Simulation summary

According to r2SCAN meta-GGA, AcSnO [P4/nmm] has a volumetric mass density of 7.84 g cm⁻³, a formation energy with respect to competing phases of -66 meV/atom, an E_coh per atom of 5.52 eV atom⁻¹ and a density of states at the Fermi level of 0.22 per eV per atom. According to r2SCAN+rVV10, GeSb4Se7 [P-3m1] has a volumetric mass density of 5.85 g cm⁻³, a formation energy with respect to competing phases of 25 meV/atom and an E_coh per atom of 3.10 eV atom⁻¹. According to r2SCAN meta-GGA, the ordered In0.75Ga0.25Sb (102) surface [I-42m] has a r2SCAN energy change on adsorption of CH4 without dissociation of -0.09 eV. Experimentally, Mn2Te3O8 (C2/c) has a volume of 15.67 Å³/atom (diffraction). According to r2SCAN+rVV10, Mn2Te3O8 [C2/c] has an average volume per atom of 15 Å³ per atom. At the HSE06 hybrid DFT level, Cd3GaO4 [Pmn2_1] shows a computed band-gap energy of 0.0 eV. According to r2SCAN meta-GGA, quaternary Heusler VFeCoSi has a formation energy per atom of -0.4 eV atom⁻¹. According to the study of doping limits (r2SCAN, against HSE06's band edges), In2Ga4O9 [P-3c1] has an n-type pinning energy below the CBM of -0.87 eV and a p-type pinning energy relative to the VBM of 1.29 eV. At the r2SCAN meta-GGA level, the PaPt2Al (10-16) surface [P6_3/mmc] shows a surface energy of 1.8 J/m². According to HSE06 hybrid DFT, Li7NbO6 [P1] has a formation energy per atom of -2.2 eV atom⁻¹. According to r2SCAN meta-GGA, GdTl [P4/mmm] has a computed band-gap energy of 0.0 eV. At the r2SCAN meta-GGA level, the Au2Ga (130) surface [Cmc2_1] shows a surface energy of 0.7 J/m². According to r2SCAN+rVV10, the (011) surface of K3NaSe2 [P21/m] has a surface energy of 0.4 J/m². According to r2SCAN meta-GGA, NiPdSi2 [Pmc2_1] has an average vacancy-set energy of 1.12 eV. According to HSE06 hybrid DFT, ordered Ta0.5Nb0.5O2 [I4_1/a] has a computed direct band gap of 1.43 eV. According to r2SCAN meta-GGA, the WC-type chromium monocarbide (11-21) surface (remark: on (11−21), O next to Cr, H to C) has a r2SCAN final-state (FS) energy of H2O split into neighbouring adsorbates of -1.17 eV. According to HSE06 hybrid DFT, Ga7Sn8OsF40 [P-1] has a computed band-gap energy of 2.5 eV. At the HSE06 hybrid DFT level, Ho3Pd8Sb4 [Fm-3m] (remark: 4f levels left out) shows a computed band-gap energy of 0.0 eV. Experiment gives Ca2MnO4 (I41/acd) an ordered moment of 2.6 μB (for Mn, 1.5 K, neutron powder diffraction). According to r2SCAN meta-GGA, Ca2MnO4 [I41/acd] has a max. atomic moment of 2.38 μ_B, a μ_0M_s of 0.00 T and an energy change from FM to the most stable non-FM ordering of -48.2 meV per magnetic atom. According to r2SCAN, against HSE06's band edges, Ni on Al's site in Y4Al4O11 [P1] has a donor ionisation energy (EC − ED) of 2.46 eV, an acceptor ionization energy of 0.62 eV, a trap depth of the deepest defect level, relative to the nearest band edge of 1.11 eV, a defect emission peak energy of 0.37 eV and a classical energy barrier to non-radiative capture at the defect of 0.03 eV. At the r2SCAN meta-GGA level, ScHf5Si4 [P4/m] shows a shear modulus of 101 GPa and an elastic modulus (E) of 244 GPa. At the r2SCAN+rVV10 level, half-Heusler YNiBi shows a formation energy per atom of -0.8 eV atom⁻¹. At the the study of a defect (r2SCAN, along one configuration coordinate) level, a magnesium-on-aluminum substitution (MgAl) in ordered Al2CSe0.5S0.5 [I-4] shows a full width at half maximum of the defect emission at room temperature of 0.34 eV and a HR factor of the defect of 5.3. At the r2SCAN meta-GGA level, Pt3Sn2 [Cmcm] shows an average volume per atom of 19 Å³ per atom. According to r2SCAN meta-GGA, Bi31FeO32Se16 [P4mm] has a volumetric mass density of 9.31 g cm⁻³, a formation energy with respect to competing phases of 19 meV/atom and an E_coh per atom of 3.62 eV atom⁻¹. According to an estimate of Ce³⁺'s light (r2SCAN+U ΔSCF and a learned potential's force constants), orthorhombic strontium hafnium oxide [Pnma] has an estimated ΔE_Stokes(Ce³⁺) of 1.06 eV and an estimated FWHM of each of the two Ce³⁺ emission bands at room temperature of 401 meV. According to r2SCAN+rVV10, SrMnSbF [P4/nmm] has a net magnetization of 0.0 μB per atom. At the r2SCAN+rVV10 level, HfZr2N3 [P-3m1] shows a formation energy per atom of -2.0 eV atom⁻¹. According to HSE06 hybrid DFT, Cu2CdGeTeS3 [Cm] has a computed band-gap energy of 1.3 eV. At the r2SCAN meta-GGA level, LaMnRuGe2 [I-4m2] shows a volumetric mass density of 7.76 g cm⁻³, a formation energy with respect to competing phases of 17 meV/atom, an E_coh per atom of 4.92 eV atom⁻¹ and a density of states at the Fermi level of 0.33 per eV per atom. According to r2SCAN meta-GGA, V4Ru5Zn [P4/mmm] has a formation energy per atom of -0.3 eV atom⁻¹. According to HSE06+TS (on r2SCAN+rVV10's structures, with its gain from restacking), MnSb2Se4 [R-3m] (scheme: MBD-FI, parts: layers) has an exfoliation energy per unit area (HSE06+TS-vdW) of 16.98 meV Å⁻². At the r2SCAN+rVV10 level, the (SF6)(SeF6)7 (0001) surface [R-3] shows a surface energy of 0.1 J/m².